{"formula": "Zr2N2ClBr", "sg": "R3m", "xc": "PET-OMat-S+D3(BJ) (machine-learned potential)", "modulus of rigidity (Hill average) [GPa]": 22.46, "modulus of elasticity (Hill average) [GPa]": 58.72, "C11 [GPa]": 170.9, "C12 [GPa]": 74.62, "C13 [GPa]": 14.94, "C33 [GPa]": 40.82}
{"formula": "PdCo3Si8", "sg": "Cmmm, No. 65", "xc": "DFT (LDA)", "density of electronic states g(E) within roughly 0.4 eV on either side of the Fermi level [states/eV per atom]": 0.268}
{"formula": "LaAlFe2O6", "sg": "R32, No. 155", "xc": "WC", "magnetic moment per atom [μ_B/atom]": 0.6}
{"formula": "rocksalt ZrN", "sg": "Fm-3m, No. 225", "xc": "PET-OMAD-S (machine-learned potential)", "modulus of rigidity (Hill average) [GPa]": 134.1, "modulus of elasticity (Hill average) [GPa]": 339.1, "C11 [GPa]": 530.4, "C12 [GPa]": 94.75, "C44 [GPa]": 95.86, "ν (Hill average)": 0.265, "measured": "shear modulus 153 GPa (rock salt, average shear modulus), Young's modulus 495 GPa (fcc), C11 471 GPa (295 K, neutron scattering), C12 88 GPa (295 K, neutron scattering), C44 138 GPa (295 K, neutron scattering), Poisson's ratio 0.25"}
{"formula": "γ-TiCu", "case": "(100) face, 7.7 Å thick film", "xc": "DFT (PBE)", "remark": "doubtful: it includes the strain energy of another functional's geometry", "surface energy γ [J/m2]": 2.0}
{"formula": "TaN", "sg": "P-62m, No. 189", "case": "(10-10) face, 16.6 Å thick film", "xc": "PET-OMat-S (machine-learned potential)", "surface energy γ [J/m2]": 2.1}
{"formula": "NiFe", "case": "(101) slab, thickness ≈ 10 Å, Pt substituted for the outermost Fe", "xc": "DFT (LDA)", "density of electronic states g(E) within roughly 0.2 eV on either side of the Fermi level [states/eV per atom]": 0.944, "spin polarization near the Fermi level [%]": -35.61, "maximum local spin moment [Bohr magnetons]": 2.615}
{"formula": "wurtzite AlP", "sg": "P63mc", "case": "(11-20) surface, 3.9 Å film", "xc": "PBE0@PBE", "E_vac − E_CBM [eV]": 3.2}
{"formula": "SnSSe", "sg": "P21/m, No. 11", "case": "two-dimensional (2D) nanosheet, thickness 1 layer", "xc": "r2SCAN+D3(BJ)", "average nearest-neighbour interatomic distance [Å]": 2.614, "vertical height h between the lowest and highest atoms [Å]": 3.202, "lattice constant a [Å]": 3.742, "unit-cell parameter b [Å]": 6.466}
{"formula": "ScBS2O", "sg": "Cc, No. 9", "xc": "MACE-MPA-0 (machine-learned potential)", "formation energy [eV/atom]": -1.8}
{"formula": "Ga2NP", "sg": "P3m1, No. 156", "case": "(11-20) face, 7.0 Å thick film", "xc": "DFT (PBE)", "E_vac − E_VBM [eV]": 5.3}
{"formula": "Al2Se3", "sg": "Cc", "case": "(010) surface, 6.7 Å film", "xc": "DFT (r2SCAN)", "average nearest-neighbour interatomic distance [Å]": 2.386, "film thickness t from the outermost nuclear positions [Å]": 4.136, "smallest interatomic separation [Å]": 2.359}